When CoMn3Ni4 in P4/mmm (uniaxial [110] strain of +1.6%) is calculated with OFR2 (remark: not the ground state), the density of states N(E) averaged over approximately EF ± 0.2 eV is 1.108 states/eV per atom, the spin polarization around the Fermi energy is 21.46 % and the largest atomic spin magnetic moment is 1.983 μ_B.
When La2AsTe in P4/mmm is calculated with N12, the Debye temperature from elastic wave velocities is 239.0 K.
When ZrSn2S5Se in Cm is calculated with rVV10, the formation energy from the elements is -0.80 eV atom⁻¹.
We ran r2SCAN+D3(BJ)-ATM on Na2ThBr5Cl in Cm (remark: doubtful) and found that its hole effective mass (harmonic mean over directions) is 1.663 m₀.
When beta-TeO3 is calculated with r2SCAN+D3(BJ), the theoretical band gap is 2.02 eV. Experiment gives TeO3 (R-3c) a band gap of 3.25 eV (VF3-type rhombohedral (phase I, beta-TeO3), powder).
When LiCaZn4Ga2Al2 in C222 is calculated with r2SCAN meta-GGA, the V/N is 18.2 Å³ per atom.
We ran HSE06 hybrid DFT on BaIn2O2 in I41/amd and found that its formation energy from the elements is -0.98 eV atom⁻¹.
When Hf6Ag5Au in Cmm2 is calculated with PET-OMat-S (machine-learned potential), the formation energy from the elements is -0.21 eV atom⁻¹.
We ran HSE06 hybrid DFT on InGa3AlAs5 in R3m and found that its V/N is 24.0 Å³ per atom.
We ran r2SCAN meta-GGA on In3GaP2Sb2 in Cm and found that its shortest In–neighbor distance in the first coordination shell is 2.531 angstrom and its longest In–neighbour distance in the first coordination sphere is 2.811 angstrom.
We ran DD-RSH-CAM on Ca2Cu4Se3S in Cm and found that its theoretical band gap is 2.42 eV.
We ran r2SCAN+D3(BJ) on HfZrSe3Te in P3m1 (-2.25% uniaxial strain along [1-100], other dimensions held) and found that its density of states N(E) averaged over approximately EF ± 0.2 eV is 0.159 states/eV per atom, its strain energy Es is 4.790 meV atom⁻¹ and its uniaxial normal stress (compression negative) is -2.441 GPa.
When MgMoAu2 in P4/mmm is calculated with BLYP, the density of states N(E) averaged over approximately EF ± 0.2 eV is 0.529 states/eV per atom and the ⟨vF⟩ is 4.996 10⁵ m/s.
We ran HSE06 hybrid DFT on Rh2PtCuAl4 in R-3m (remark: without LO-TO splitting) and found that its maximum zone-center phonon frequency (no LO-TO splitting) is 327 cm⁻¹.
When cubic GaAs (uniaxial [111] strain of +1.2%) is calculated with GFN1-xTB (tight binding), the V/N is 24.3 Å³ per atom. Experiment gives unstrained GaAs (F-43m) a volume of 22.59 Å³/atom (diffraction).
We ran HSE06 hybrid DFT on Li2SrOsO6 in Fm-3m (remark: doubtful) and found that its hole effective mass (harmonic mean over directions) is 2.782 m₀.